Compound	Symmetry	System	observed	Theory	Remark	Calculated band gap [eV]
cesium rubidium zirconium chloride CsRbZrCl6	F-43m	+1.6% uniaxial strain along [110]	-	HSE06@PBE	-	5.35
barium titanium tin oxide Ba2TiSnO6	Amm2	+0.8% uniaxial strain along [001]	-	PBEsol+U	-	1.75
GeSi4C5	P3m1	-	-	HSE06@PBE	-	2.36
intermetallic Ta3Zn	Pmm2	on the lattice of Hf3Zn	-	vdW-DF-cx	-	0.00
hafnium platinum sulfide HfPtS4	P2/m	-	-	GW (G₀W₀@PBE)	-	1.55
ordered Cd0.5Hg0.5S	P3m1	-	-	HSE06@PBE	-	1.16
GeCO4	C2	at 5 GPa	-	HSE06	-	4.97
Ga5AlN2P4	Cm	-3% uniaxial strain along [010], other dimensions held	-	PBEsol	doubtful: the gap is so narrow that the bands may be crossed or inverted	0.13
tantalum titanium carbide TaTiC2	R-3m	on the lattice of WTiC2	-	PBE	-	0.00
cadmium mercury zinc telluride CdHgZn2Te4	R3m	-	-	vdW-DF-C09	-	0.39
CaTiO3	P4mm	-	CaTiO3 (orthorhombic, Pnma): band gap 3.6 eV	GW (G₀W₀@PBE)	-	4.25
zinc-blende ZnSe	F-43m	-	band gap 2.82 eV	HSE06@PBE	-	2.37
HfSiO4	F-43m	-	HfSiO4 (amorphous): band gap 6.0 eV	HSE06	-	6.31
Bi2S3	R-3m	-0.75% biaxial strain in the (0001) plane	unstrained Bi2S3 (Pnma): band gap 1.3 eV (direct)	PBEsol0	-	1.94
ordered GeS0.5Se0.5	Pmn2_1	-1% uniaxial strain along [100]	unstrained GeS0.5Se0.5 (alloy, Pnma): band gap 1.38 eV (polarised absorption and photoreflectance)	HSE06@PBE	-	1.33
BaPd2CSe	P4mm	+2% biaxial strain in the (100) plane, other dimensions held	-	PBE	-	0.00